DFT results

InAlAsSb (space group P3m1), +1.5% biaxial strain in the (10-10) plane, other dimensions held by LDA (remark: without LO-TO splitting) => highest zone-center phonon 334 cm⁻¹
monoclinic InSe (space group C2/m), +0.75% uniaxial strain along [010] by PBE+D3 => energy relative to the unstrained cell 0.225 meV/atom, uniaxial stress, positive in tension 0.351 GPa
MnPt3 (space group P4/mmm) by SCAN (remark: not the ground state) => magnetic moment 0.0 μB per atom; vs observed: MnPt3 (Pm-3m): saturation moment per atom 1.01 μB
tetragonal zirconia, -0.8% biaxial strain in the (001) plane by MACE-MPA-0 (machine-learned potential) => volume 12 Å³ per atom; vs observed: unstrained ZrO2 (P42/nmc): volume 11.16 Å³/atom (diffraction)
Mo3WS8 (space group Imm2) by PBE+D3(BJ) => computed band gap 0.8 eV
Sn2Sb2Se5 (space group Cm), +2.4% biaxial strain in the (001) plane, other dimensions held by PBEsol (remark: doubtful) => energy relative to the unstrained cell 10.27 meV/atom
La2Co2I (space group P-6m2) by PBEsol => volume 24 Å³ per atom
MgZn2In2O6 (space group R3m), +2.4% biaxial strain in the (0001) plane, other dimensions held by PBEsol => electron effective mass 0.17 electron masses
Ni3Cu3Sn2 (space group P-6m2), +3% shear strain between [11-20] and [1-100] by PBEsol => density of states within about 0.2 eV of the Fermi level 0.518 states/eV per atom, energy relative to the unstrained cell 1.724 meV/atom, shear stress 1.435 GPa
Cr2O3 (space group R-3c) by LDA => computed band gap 1.3 eV; vs observed: band gap 3.4 eV
Sc2NbVAl4Sb4 (space group C222), +1.6% biaxial strain in the (010) plane by PBE => computed band gap 0.0 eV
SrZrPd4Ga4 (space group P4mm) by r²SCAN+rVV10 => density of states within about 0.2 eV of the Fermi level 0.510 states/eV per atom
Mg2CdO3 (space group P-3m1) by MACE-MPA-0 (machine-learned potential) => formation energy -2.2 eV per atom
TaMoRhCo (space group Pmmm), at 7.5 GPa by PBE => density of states within about 0.2 eV of the Fermi level 0.858 states/eV per atom, mean Fermi velocity 4.845 10⁵ m/s
calcium sulfate (CaSO4) (space group F-43m), +2% uniaxial strain along [111], other dimensions held by r2SCAN => electron effective mass 0.71 electron masses
HgZnSSe (space group R3m), +3% biaxial strain in the (0001) plane, other dimensions held by optB88-vdW+U => computed band gap 0.1 eV
BaSr2Ti3O9 (space group P4/mmm), +1.6% biaxial strain in the (001) plane by rigid-ion Morse (force field) => energy relative to the unstrained cell 4.519 meV/atom, mean in-plane stress, positive in tension 3.575 GPa
BiVO4 (space group P-4m2), on the lattice of BiTaO4 by r2SCAN => magnetic moment 0.0 μB per atom
GeSi4C5 (space group Cm) by PET-MAD-S 1.6 (machine-learned potential) => elastic Debye temperature 996.0 K
PtSe2, sheet by r2SCAN => electron affinity 4.4 eV
sodium nitrate (NaNO3) (space group R3m), on the lattice of AgNO3 by PBE+D3 => computed band gap 2.7 eV
HgCdSTe (space group R3m) by PBEsol => density 6.637 g/cm³, mean distance to the nearest neighbour 2.613 Å, lattice constant a 4.368 Å, lattice constant c 21.47 Å, mean distance from the Cd site to its 4 nearest neighbours 2.661 Å
Hf2W2NbN5 (space group Cm) by PBE => density of states within about 0.2 eV of the Fermi level 0.300 states/eV per atom
α-germanium nitride, -2% biaxial strain in the (10-10) plane by r2SCAN (remark: doubtful) => hole mass (harmonic mean over directions) 1.315 m_e
cesium nickel chloride (CsNiCl3) (space group P6_3/mmc), -1.2% uniaxial strain along [0001] by r²SCANh => magnetic moment 0.4 μB per atom
O3-NaCoO2 (space group R-3m) by WC => volume 9 Å³ per atom
indium fluoride (InF3) (space group R-3c) by PBE+D3(BJ) => computed band gap 4.0 eV; vs observed: band gap 8.2 eV
SnSi4C5 (space group P3m1), +0.75% biaxial strain in the (0001) plane by PBEsol => lattice constant a 3.199 Å, lattice constant c 13.03 Å, density 4.184 g/cm³, mean distance to the nearest neighbour 1.904 Å, shortest distance from Si to its first shell of neighbours 1.846 Å, longest distance from Si to its first shell of neighbours 1.945 Å
LiAlSn2P4 (space group I-4), at 3 GPa by PBE => lattice constant a 5.605 Å, lattice constant c 11.36 Å, density 3.679 g/cm³, mean distance to the nearest neighbour 2.401 Å
WC-type NbN (space group P-6m2) by r2SCAN (remark: without LO-TO splitting) => highest zone-center phonon 534 cm⁻¹
SnZnO2 (space group P4mm) by LDA (remark: doubtful) => electron effective mass 0.33 electron masses
A15 niobium-tin (space group Pm-3n) by rSCAN (remark: doubtful: it includes the strain energy of another functional's geometry) => formation energy -0.2 eV per atom; vs observed: NbSn0.3333 (alloy, Pm-3n): formation enthalpy -21.59 kJ/mol (298 K, Knudsen effusion mass spectrometry at high temperature)